Simulation summary

compound & space group & system & method & remark & elastic Debye temperature [K] & measured \\
\hline
CuTaO₃ & R3̄c & - & SevenNet-l3i5+D3(BJ) (machine-learned potential) & - & 372.3 & - \\
Si3Ge7C2 & Cm & - & PET-OMAD-S (machine-learned potential) & - & 417.2 & - \\
Cd5S2SeTe2 & I-4m2 & - & PBE & - & 181.3 & - \\
Ru2FeSn & Fm-3m & - & r2SCAN & - & 417.3 & - \\
Sc3In2N5 & I4/mmm & - & r²SCAN+D3(BJ) & - & 690.1 & - \\
In2BSb3 & Imm2 & - & PET-OMat-S (machine-learned potential) & - & 229.9 & - \\
orthorhombic cadmium stannate & - & - & PBE & - & 344.3 & - \\
Ga₅AlN₆ & Cm & - & PET-MAD-S 1.6 (machine-learned potential) & - & 659.7 & - \\
Ni (nickel) & - & - & AM05 & - & 532.9 & Debye temperature = 440 K (calorimetric) \\
open-framework silicon (Si24) & Cmcm & - & spline MEAM (force field) & - & 559.4 & Si (diamond, Fd-3m): Debye temperature = 647 K (0 K) \\
Ga₃Al₃AsP₅ & P1 & - & PET-OMat-S (machine-learned potential) & - & 443.9 & - \\
Ga5AlSbAs5 & Pm & - & PET-OMat-S (machine-learned potential) & - & 307.2 & - \\
BaSnO₃ (barium stannate) & Cmmm & on the lattice of PbSnO3 & PBE & - & 498.3 & unstrained BaSnO3 (Pm-3m): Debye temperature = 522 K (polycrystal, 95% dense, from elastic constants, ultrasonic pulse-echo sound speeds) \\
SrMnO3 & Pm-3m & - & r²SCAN+rVV10 & - & 701.2 & - \\
PbSnO3 & Cmcm & on the lattice of PbGeO3 & PBE+D3(BJ) & - & 383.0 & - \\
wurtzite boron phosphide & - & - & vdW-DF-C09 & - & 1049 & BP (adamantine, F-43m): Debye temperature = 975 K (single crystal) \\
PbSi5C6 & P31m & - & PBEsol & - & 805.0 & - \\
bcc iron & Im3̄m & - & r2SCAN & - & 415.9 & Debye temperature = 467 K (α, bcc) \\
CaZn₃O₄ & Amm2 & - & PBE & - & 338.5 & - \\
Ga₂AlSbAs₂ & Imm2 & - & PET-OMat-S (machine-learned potential) & - & 298.6 & - \\
PtSi (platinum silicide) & P4/nmm & - & PBEsol & - & 351.1 & - \\
InAlB₂N₄ & Pm & - & PBE & - & 622.9 & - \\
Ta2CS & R-3m & - & PBEsol & - & 403.1 & - \\
MnZn₃ & Pm3̄m & - & PBE & not the ground state & 350.0 & - \\